Simulation summary

Hf2MnIr [Fm-3m] was studied in PBEsol, where its theoretical band gap equals 0.0 eV.

Experimentally, TiRu (Pm-3m) has a volume of 14.42 Å³/atom (diffraction). tetragonal TiRu [P4/nmm] was studied in r2SCAN, where its volume equals 15 Å³ per atom.

monoclinic Ta₂NiRh [P2/m] (4/4 SL) was studied in HSE06, where its volume equals 15 Å³ per atom.

Within r2SCAN, rhombohedral Sc₂SbS [R-3m] is found to have a volume of 21 Å³ per atom.

Within PBEsol+DMFT, trigonal Li₂TaNbO₄ [P-3m1] (2/2 SL) is found to have a largest lasting moment of a d shell in the paramagnet of 0.060 μB and a largest instantaneous moment of a d shell of 1.512 μB.

monoclinic CaMgSn₂O₆ [C2/m] (2/2 SL) was studied in HSE06, where its density equals 5.737 g/cm³, its mean distance to the nearest neighbour equals 2.087 Å, its lattice constant a equals 10.06 Å, its lattice constant b equals 3.068 Å, its lattice constant c equals 14.92 Å and its β of the conventional cell equals 90.79 °.

monoclinic KNaNbCl₂Br₄ [C2/m] (2/2 SL) was studied in r2SCAN, where its density of states within about 0.4 eV of the Fermi level equals 0.786 states/eV per atom.

monoclinic Ta₂NiIrP₂ [P2₁/m] (4/4 SL) was studied in r2SCAN, where its volume equals 14 Å³ per atom.

HfTaSi [Pnma] was studied in PBEsol, where its volume equals 17 Å³ per atom.

tetragonal CsNaZn₂As₂ [P4mm] was studied in LDA (remark: doubtful: it includes the strain energy of another functional's geometry), where its energy of formation equals -0.4 eV per atom.

monoclinic Li₂GeSe₃ [Cc] was studied in PBEsol, where its density equals 3.810 g/cm³, its mean distance to the nearest neighbour equals 2.398 Å, its lattice constant a equals 6.830 Å, its lattice constant b equals 12.61 Å, its lattice constant c equals 6.722 Å and its β of the conventional cell equals 103.1 °.

tetragonal ZrTiAl₆ [P4/nmm] (2/2 SL) was studied in r2SCAN+rVV10, where its density of states within about 0.4 eV of the Fermi level equals 0.297 states/eV per atom.